Simulation summary

| Crystal | Space group | System | Theory | Remark | Result | measured |
|---|---|---|---|---|---|---|
| Nb2Sc6C7 | Fm-3m | - | r²SCANh | the magnetic order is undecided | largest atomic moment 0.03 μB; magnetisation 0.05 T | - |
| RbB4CN3 | P-62m | - | DFT-HSE06 | - | calculated least direct gap 1.58 eV; calculated band gap with spin-orbit coupling 1.49 eV | - |
| β-Ta2N | - | (10-10) slab | DFT-r2SCAN | - | surface energy 3.0 J/m² | - |
| Ni24Ge24C | Pm | no spin | DFT-r2SCAN | - | formation energy -0.2 eV per atom | - |
| Cu3CsGe4Si3S12 | P-43n | neutral Ge vacancy defect (Vac_Ge) | r²SCAN+rVV10 | - | change of the net moment by a vacancy 2 μB | - |
| Nb4TaS4 | Pm | (20-5) slab | DFT-r2SCAN | - | surface energy 1.3 J/m² | - |
| Sb2Te3 | Pnma | - | r²SCAN+rVV10 | - | volume 34 Å³ per atom | Sb2Te3 (R-3m): volume 31.24 Å³/atom (diffraction) |
| Al12Ba7K2O24Te | R3m | - | DFT-r2SCAN | - | density 3.49 g/cm³; energy above competing phases 12 meV/atom; cohesive energy 5.93 eV/atom | - |
| Sn4SbTe2 | R-3m | - | DFT-PBEsol | - | volume 32 Å³ per atom | - |
| Sn2Rh3B | P6/mmm | (10-10) slab | DFT-PBEsol | - | work function 4.1 eV | - |
| FeSc2Ge2 | C2/m | - | DFT-r2SCAN | - | volume 17 Å³ per atom | - |
| Pt2In3 | P-3m1 | - | the RPA on formation and cohesion (on r²SCAN's orbitals) | - | cohesive energy by the RPA 4.24 eV per atom | - |
| IrBi6O12 | R-3 | (11-20) slab | DFT-r2SCAN | - | surface energy 0.3 J/m² | - |
| Al2GaLiO2N2 | Pmc21 | - | a calculation of effective masses (r²SCAN on HSE06's structure, without spin-orbit coupling) | - | density-of-states mass of the electrons 0.35 mₑ; density-of-states mass of the holes 2.34 mₑ; mean hole mass 1.04 mₑ; electrons' least distance to the next band, among the states near their edge 1.53 eV; electron mass in the lightest direction 0.34 mₑ; electron mass in the heaviest direction 0.41 mₑ | - |
| ordered YW0.5Mo0.5O3 | P21/c | - | r²SCAN+U | - | shear modulus 67 GPa; Young's modulus 180 GPa | - |
| Pd27Rh3Y10 | I4/m | - | DFT-PBEsol | the magnetic order is undecided | largest atomic moment 0.07 μB; magnetisation 0.00 T; size of the spin polarisation at Fermi level 4 %; lead of parallel spins over the best other order 0.0 meV per magnetic atom | - |
| Ba5SiB2N6 | Imm2 | neutral Ba vacancy, Ba-rich | r²SCAN+rVV10 | - | formation energy 2.4 eV | - |
| ordered BeGe0.5Si0.5As2 | P21 | - | r²SCAN+rVV10 | - | formation energy -0.3 eV per atom | - |
| Al2BiTe4 | P-4n2 | - | r²SCAN+rVV10 | - | bulk modulus 15 GPa | - |
| Sn2CaLi2Te4 | R-3m | - | DFT-HSE06 | - | calculated band gap 1.6 eV | - |
| ordered Sb2Se2.25S0.75 | P-1 | - | HSE06+D3 | - | formation energy -0.3 eV per atom | - |
| Al2CuRh | Cmme | - | r²SCAN+rVV10 | - | magnetic moment 0.0 μB per atom | - |
| Au2TbLa3As4 | R-3m | - | DFT-r2SCAN | - | density 8.35 g/cm³; energy above competing phases 64 meV/atom; states at Fermi level 0.43 per eV per atom | - |
| Mg2HfTe4 | P4122 | - | r²SCAN+rVV10 | - | volume 31 Å³ per atom | - |
| Ir3Y5 | P4/ncc | - | DFT-r2SCAN | - | shear modulus 30 GPa; Young's modulus 81 GPa | - |
| Sn8Ga31TcSb16Te7I | Cm | - | r²SCAN+rVV10 | - | formation energy -0.1 eV per atom | - |
| Y2CTe | P63/mmc | - | r²SCAN+rVV10 | - | volume 22 Å³ per atom | - |
| Cu29Se16 | P-1 | - | DFT-r2SCAN | - | bulk modulus 32 GPa | - |
| Y2Ge5 | Immm | (110) slab | DFT-r2SCAN | - | work function 3.8 eV | - |
| KC3ON4H | C2/c | - | DFT-r2SCAN | - | density 2.11 g/cm³; energy above competing phases 40 meV/atom; cohesive energy 5.27 eV/atom | - |
| AgI | P4/nmm | (102) slab | r²SCAN+rVV10 | perhaps lowered by a distortion | surface energy 0.2 J/m² | - |
| NbTa5Cs6BrF35 | P1 | - | r²SCAN+rVV10 | - | shear modulus 7 GPa; Young's modulus 17 GPa | - |